First-principles data

| formula | space group | case | method | result | experimental value |
|---|---|---|---|---|---|
| intermetallic Ta8Pd | I4/mmm, no. 139 | - | r²SCAN | elastic constant C33 291.7 GPa; elastic constant C44 81.09 GPa; Poisson's ratio (Hill average) 0.335; longitudinal speed of sound in a polycrystal 4.366 km/s; transverse speed of sound in a polycrystal 2.177 km/s; elastic Debye temperature 279.4 K | - |
| Al3GaS4F4 | P3m1, no. 156 | - | rVV10 | elastic constant C33 37.32 GPa; elastic constant C44 11.15 GPa; highest zone-centre vibration of the computed cell 777.7 cm⁻¹; energy of mixing from GaSF and AlSF in the P3m1 structure 0.715 meV/atom; Poisson's ratio (Hill average) 0.275 | - |
| MgY2GeO6 | R-3, no. 148 | - | GGA-PBEsol | elastic constant C33 242.6 GPa; elastic constant C44 51.50 GPa; Poisson's ratio (Hill average) 0.305; longitudinal speed of sound in a polycrystal 6.296 km/s; transverse speed of sound in a polycrystal 3.338 km/s; elastic Debye temperature 500.6 K | - |
| Ta4AlGe (tantalum aluminum germanide) | I422, no. 97 | - | GGA-PBEsol | elastic constant C33 344.1 GPa; elastic constant C44 139.2 GPa; Poisson's ratio (Hill average) 0.267; longitudinal speed of sound in a polycrystal 5.076 km/s; transverse speed of sound in a polycrystal 2.863 km/s; elastic Debye temperature 371.7 K | - |
| RuPt2AgAl2 | P-4m2 | - | HSE | elastic constant C33 173.9 GPa; elastic constant C44 43.43 GPa; Poisson's ratio (Hill average) 0.424; longitudinal speed of sound in a polycrystal 4.234 km/s; transverse speed of sound in a polycrystal 1.537 km/s; elastic Debye temperature 200.5 K | - |
| W2TiB2 | P4/mbm | - | GGA-PBEsol | elastic constant C33 581.8 GPa; elastic constant C44 238.8 GPa; Poisson's ratio (Hill average) 0.210; longitudinal speed of sound in a polycrystal 6.790 km/s; transverse speed of sound in a polycrystal 4.112 km/s; elastic Debye temperature 606.4 K | - |
| HfO2 (hafnia) | P42/nmc, no. 137 | at 7.5 GPa | r²SCAN | elastic constant C33 401.3 GPa; elastic constant C44 45.95 GPa; Poisson's ratio (Hill average) 0.325; longitudinal speed of sound in a polycrystal 5.824 km/s; transverse speed of sound in a polycrystal 2.964 km/s; elastic Debye temperature 450.7 K | HfO2 (P21/c) at ambient pressure: Debye temperature 484 K (polycrystal, from elastic constants, from sonic-resonance elastic moduli); HfO2 (phase not stated) at ambient pressure: Poisson's ratio 0.2 |
| NaAgTiF6 | P312 | - | BEEF-vdW | elastic constant C33 40.42 GPa; elastic constant C44 8.00 GPa; Poisson's ratio (Hill average) 0.352; longitudinal speed of sound in a polycrystal 3.549 km/s; transverse speed of sound in a polycrystal 1.696 km/s; elastic Debye temperature 226.5 K | - |